According to DFT (r2SCAN), rhombohedral Al3 As7 B2 In2 [R3m, no. 160] has a unit-cell parameter a of 3.936 angstrom, a c of 68.42 angstrom, a crystallographic density Dx of 4.648 g/cm^3 and an avg. NN distance rNN of 2.330 angstrom. According to DFT (r2SCAN), orthorhombic Au1 Rh1 Sb2 Ta12 [Pmm2, no. 25] (biaxially strained by +1.6% in the (001) plane) has a unit-cell parameter a of 5.310 angstrom, a b of 5.311 angstrom, a c of 10.36 angstrom, a crystallographic density Dx of 15.43 g/cm^3, an avg. NN distance rNN of 2.678 angstrom and a shortest Ta nearest-neighbour distance of 2.484 angstrom. At the r2SCAN+D3(BJ) level, trigonal Hf1 Pt2 S3 Se3 [P3m1, no. 156] shows a unit-cell parameter a of 3.637 angstrom, a c of 16.50 angstrom, a crystallographic density Dx of 7.918 g/cm^3 and an avg. NN distance rNN of 2.497 angstrom. At the DFT (PBEsol) level, tetragonal Mn1 Pt7 Si2 [I4/mmm, no. 139] shows a unit-cell parameter a of 3.929 angstrom, a c of 19.45 angstrom, a crystallographic density Dx of 16.33 g/cm^3, an avg. NN distance rNN of 2.502 angstrom, a shortest Mn nearest-neighbour distance of 2.779 angstrom and a maximum distance from Mn to its first-shell neighbors of 2.781 angstrom. At the DFT (r2SCAN) level, monoclinic In1 O6 V2 [C2/m, no. 12] (biaxially strained by +1.5% in the (001) plane) shows a unit-cell parameter a of 9.581 angstrom, a b of 3.619 angstrom, a c of 6.706 angstrom, a crystallographic density Dx of 4.973 g/cm^3, an avg. NN distance rNN of 1.823 angstrom and a shortest In nearest-neighbour distance of 2.151 angstrom. According to DFT (PBEsol), Ag8In2Sb [C2/m] has a unit-cell parameter a of 7.607 angstrom, a b of 14.21 angstrom, a c of 5.023 angstrom, a crystallographic density Dx of 9.571 g/cm^3, an avg. NN distance rNN of 2.750 angstrom and a lattice angle β of the conventional cell of 129.1 degrees. According to DFT (r2SCAN), monoclinic Mo3 Ta1 W1 [Cm, no. 8] (biaxially strained by -2.4% in the (001) plane) has a unit-cell parameter a of 12.80 angstrom, a b of 4.386 angstrom, a c of 2.844 angstrom, a crystallographic density Dx of 13.71 g/cm^3, an avg. NN distance rNN of 2.672 angstrom and a shortest Ta nearest-neighbour distance of 2.707 angstrom. According to DFT (r2SCAN), Hf2CSe MAX phase has a unit-cell parameter a of 3.430 angstrom, a c of 12.39 angstrom, a crystallographic density Dx of 11.79 g/cm^3, an avg. NN distance rNN of 2.416 angstrom, a shortest Se nearest-neighbour distance of 2.764 angstrom and a maximum distance from Se to its first-shell neighbors of 2.764 angstrom. Measurements on it find a = 3.42 Å (powder, 303 K, X-ray diffraction). At the rev-vdW-DF2 level, orthorhombic H3 P1 [Ama2, no. 40] (remark: doubtful) shows a unit-cell parameter a of 6.739 angstrom, a b of 7.689 angstrom and a c of 4.289 angstrom. According to DFT (r2SCAN), PbSi6CGe6 [Cm] (+0.5% biaxial strain in the (001) plane) has a unit-cell parameter a of 16.88 angstrom, a b of 3.863 angstrom, a c of 9.520 angstrom, a crystallographic density Dx of 4.761 g/cm^3, an avg. NN distance rNN of 2.292 angstrom and a shortest Si nearest-neighbour distance of 1.938 angstrom. According to DFT (r2SCAN), monoclinic Ca1 O8 P2 Si1 [C2/c, no. 15] (under uniaxial strain of -2.4% in the [001] direction) has a unit-cell parameter a of 15.42 angstrom, a b of 4.996 angstrom, a c of 7.511 angstrom, a crystallographic density Dx of 3.292 g/cm^3, an avg. NN distance rNN of 1.613 angstrom and a shortest P nearest-neighbour distance of 1.501 angstrom. At the hybrid DFT (HSE06) level, cubic Ir1 Sb1 Te1 [P2_13, no. 198] (biaxially strained by -1% in the (111) plane) shows a unit-cell parameter a of 6.376 angstrom, a crystallographic density Dx of 11.32 g/cm^3, an avg. NN distance rNN of 2.633 angstrom, a shortest Ir nearest-neighbour distance of 2.621 angstrom, a maximum distance from Ir to its first-shell neighbors of 2.663 angstrom and an out-of-plane strain ε⊥ for the (111) orientation of 0.696 %. Experiment gives unstrained Ir1 Sb1 Te1 (pyrite type, P213) a = 6.397 Å (298 K, ordered) and a density of 11.2 g/cm³ (298 K, ordered, X-ray density). According to DFT (PBEsol), tetragonal Ni1 Pd2 Sc1 [P4/mmm, no. 123] ((001)-layered antiferromagnetic order) has a unit-cell parameter a of 3.906 angstrom, a c of 3.763 angstrom, a crystallographic density Dx of 9.156 g/cm^3 and an avg. NN distance rNN of 2.712 angstrom. According to DFT (r2SCAN), tetragonal Mg1 O3 Ti1 [P4mm, no. 99] has a unit-cell parameter a of 3.694 angstrom, a c of 4.539 angstrom, a crystallographic density Dx of 3.222 g/cm^3 and an avg. NN distance rNN of 1.878 angstrom. In the lab, Mg1 O3 Ti1 (R-3) shows a density of 3.85 g/cm³. According to DFT (r2SCAN), tetragonal Ge3 W1 Zr4 [I4/mcm, no. 140] has a unit-cell parameter a of 10.54 angstrom, a c of 5.313 angstrom, a crystallographic density Dx of 8.626 g/cm^3 and an avg. NN distance rNN of 2.732 angstrom. At the DFT (r2SCAN) level, La3Au3AsP2H3 [R3] shows a unit-cell parameter a of 7.422 angstrom, a c of 13.68 angstrom, a crystallographic density Dx of 8.760 g/cm^3 and an avg. NN distance rNN of 2.157 angstrom. According to DFT (r2SCAN), orthorhombic As3 Cu4 La4 P1 [Imm2, no. 44] (at 6 gigapascals) has a unit-cell parameter a of 4.053 angstrom, a b of 16.79 angstrom, a c of 7.030 angstrom, a crystallographic density Dx of 7.397 g/cm^3, an avg. NN distance rNN of 2.581 angstrom and a shortest P nearest-neighbour distance of 2.277 angstrom. According to hybrid DFT (HSE06), hexagonal Na2 S4 Ta1 V1 [P-6m2, no. 187] has a unit-cell parameter a of 3.317 angstrom, a c of 14.11 angstrom, a crystallographic density Dx of 5.017 g/cm^3 and an avg. NN distance rNN of 2.519 angstrom. According to r2SCAN+D3(BJ), trigonal Se2 Sn1 Zn1 [P3m1, no. 156] (at 6 gigapascals) has a unit-cell parameter a of 3.881 angstrom, a c of 14.67 angstrom, a crystallographic density Dx of 5.936 g/cm^3, an avg. NN distance rNN of 2.491 angstrom, a shortest Se nearest-neighbour distance of 2.309 angstrom and a maximum distance from Se to its first-shell neighbors of 2.685 angstrom. At the HSE06+D3 level, TeP2O6F2 [P-3] (+2% biaxial strain in the (0001) plane) shows a unit-cell parameter a of 5.317 angstrom, a crystallographic density Dx of 3.314 g/cm^3, an avg. NN distance rNN of 1.574 angstrom, a shortest O nearest-neighbour distance of 1.512 angstrom, a maximum distance from O to its first-shell neighbors of 1.512 angstrom and an out-of-plane strain ε⊥ for the (0001) orientation of -2.781 %. At the DFT (r2SCAN) level, Sn4Ge5Si5 [R3m] (-1% biaxial strain in the (0001) plane) shows a unit-cell parameter a of 4.101 angstrom, a c of 71.31 angstrom, a crystallographic density Dx of 4.693 g/cm^3, an avg. NN distance rNN of 2.484 angstrom, a shortest Ge nearest-neighbour distance of 2.396 angstrom and a maximum distance from Ge to its first-shell neighbors of 2.645 angstrom. According to DFT (PBEsol), tetragonal Fe1 Pd6 Sb1 [P4/mmm, no. 123] (biaxially strained by -1.5% in the (001) plane) has a unit-cell parameter a of 3.865 angstrom, a c of 7.952 angstrom, a crystallographic density Dx of 11.41 g/cm^3, an avg. NN distance rNN of 2.715 angstrom, a shortest Fe nearest-neighbour distance of 2.709 angstrom and a maximum distance from Fe to its first-shell neighbors of 2.733 angstrom. According to DFT (r2SCAN), Y2RePt3Si4 [P-4m2] (+4.5% biaxial strain in the (001) plane) has a unit-cell parameter a of 4.357 angstrom, a c of 9.435 angstrom, a crystallographic density Dx of 9.841 g/cm^3, an avg. NN distance rNN of 2.585 angstrom, a shortest Re nearest-neighbour distance of 2.480 angstrom and a maximum distance from Re to its first-shell neighbors of 2.480 angstrom. According to DFT (PBEsol), monoclinic Cr2 O5 Sr1 [P2_1/m, no. 11] has a unit-cell parameter a of 4.937 angstrom, a b of 3.823 angstrom, a c of 10.69 angstrom, a crystallographic density Dx of 4.471 g/cm^3, an avg. NN distance rNN of 1.844 angstrom and a lattice angle β of the conventional cell of 90.03 degrees.